First-principles data

monoclinic NpTi2O6 (C2/m, no. 12) by PBEsol => PBEsol energy gap between non-f states at the valency found in the Hubbard-I limit 2.7 eV
monoclinic potassium diuranate (K2U2O7) (P21/c, no. 14) by HSE06 => volume per atom 16.8 Å^3/atom [measured: K2U2O7 (P21): volume 15.93 Å³/atom (diffraction)]
monoclinic Ag2CdSiTe3S (Cm, no. 8) by the study of doping limits (r2SCAN+rVV10, against HSE06's band edges) => E_CBM − E_pin for n-type doping 0.76 eV, p-type dopability limit above the valence band edge 0.04 eV, larger of the doping-limit offsets EC − E_lim(n) and E_lim(p) − EV 0.76 eV
orthorhombic Ba5Ga4Se10 (Cmme, no. 67) by r2SCAN => modulus of elasticity in shear 21 GPa, Young modulus 53 GPa
tetragonal YPt4In4 (P42/nmc, no. 137) by r2SCAN => ΔEf -0.59 eV per atom
CaTi2SnO6 (Pmn21) by the study of doping limits (r2SCAN, against HSE06's band edges) => E_CBM − E_pin for n-type doping 1.04 eV
cubic Nd4CuTe3 (Pm-3m, no. 221) by r2SCAN => volume per atom 31.1 Å^3/atom
beta-PdCu (110) surface, slab: large by r2SCAN => Ead of H using r²SCAN -0.618 eV
cubic ordered In0.875Al0.125As (F-43m, no. 216) by HSE06 with spin-orbit coupling where it matters, at 300 K => valence-band DOS effective mass md* from HSE06 0.75 m0
2H-vanadium diselenide by r2SCAN+rVV10 => magnetic moment 0.00 μB/atom
La2CoIrO6 (P21/c) by r2SCAN => elongation ratio of the Wulff shape 1.05, flatness of the Wulff construction 1.02, weighted surface energy of the Wulff shape 1.352 J/m^2, 5 nm particle formation energy -2.275 eV per atom, sphericity of the equilibrium crystal shape 0.95
beta-Ti2Se (201) surface by r2SCAN => WF 3.73 eV
La6Rh3Pd (P21/m) by PBEsol => weighted surface energy of the Wulff shape 0.77 J/m^2, area fraction of the dominant facet family in the Wulff shape 26 %, flatness of the Wulff construction 1.278, elongation ratio of the Wulff shape 1.12, sphericity of the equilibrium crystal shape 0.91, 5 nm particle formation energy -0.393 eV per atom
triclinic Er4Zr3O12 (P-1, no. 2) by r2SCAN => density 7.67 g cm⁻³, E_compound − E_competing phases -33 meV/atom
La8Bi3Sb3 (C2) by r2SCAN => incompressibility 46 GPa
eulytine-type bismuth germanate, neutral O-site vacancy, O-rich by r2SCAN => energy of formation 3.53 eV